Q: What does PBEsol give for Cl2HgO2Sr2 (C2/m) (under biaxial strain of +1% in the (001) plane) (remark: without LO-TO splitting)?
A: The highest zone-center phonon frequency is 597 cm⁻¹.

Q: What does PBEsol give for Cd2GeSe4 (I-42m) (+0.8% biaxial strain in the (001) plane) (remark: without LO-TO splitting)?
A: The highest zone-center phonon frequency is 277 cm⁻¹.

In the lab, NbS2 (R3m) shows a highest zone-centre phonon of 450 cm⁻¹ (3-layer polytype, Raman spectroscopy).
Q: What does GFN1-xTB (tight binding) give for 3R-NbS2 (remark: doubtful: it relaxed to a cell whose proportions differ from the given one's by over 8%; without LO-TO splitting)?
A: The highest zone-center phonon frequency is 344 cm⁻¹.

Q: What does r²SCAN give for AsBiO4 (I41/a) ((110)-plane biaxial strain: -1.5%, cell clamped out of plane) (remark: without LO-TO splitting)?
A: The highest zone-center phonon frequency is 828 cm⁻¹.

Q: What does PBEsol give for YScIn (P4/nmm) (remark: without LO-TO splitting)?
A: The highest zone-center phonon frequency is 226 cm⁻¹.

Q: What does HSE06 give for ordered Zn0.5Hg0.5S (P3m1) (at the lattice parameters of ZnHgSe2) (remark: without LO-TO splitting)?
A: The highest zone-center phonon frequency is 274 cm⁻¹.

Q: What does PET-OMAD-S (machine-learned potential) give for rock-salt AsSn (Fm-3m) (at 4 gigapascals) (remark: without LO-TO splitting)?
A: The highest zone-center phonon frequency is 118 cm⁻¹.

Q: What does r²SCAN give for AgBi3S6 (silver bismuth sulfide) (P-1) ([010] axis strained uniaxially by +0.8%) (remark: without LO-TO splitting)?
A: The highest zone-center phonon frequency is 320 cm⁻¹.

Q: What does vdW-DF-C09 give for Cl2FRb (P4/mmm) ([100] axis strained uniaxially by +0.5%) (remark: without LO-TO splitting)?
A: The highest zone-center phonon frequency is 433 cm⁻¹.

Task: estimate the PBEsol result for CsYLuF7 (cesium yttrium lutetium fluoride) (Amm2) (remark: without LO-TO splitting).
Answer: highest zone-center phonon frequency 490 cm⁻¹

Task: estimate the PET-OMat-S (machine-learned potential) result for Y2Au3Si (yttrium gold silicide) (R-3m) (remark: without LO-TO splitting).
Answer: highest zone-center phonon frequency 224 cm⁻¹

Task: estimate the PBEsol result for the Cr-Mn-Ga compound CrMn2Ga (Fm-3m) (remark: doubtful; without LO-TO splitting).
Answer: highest zone-center phonon frequency 282 cm⁻¹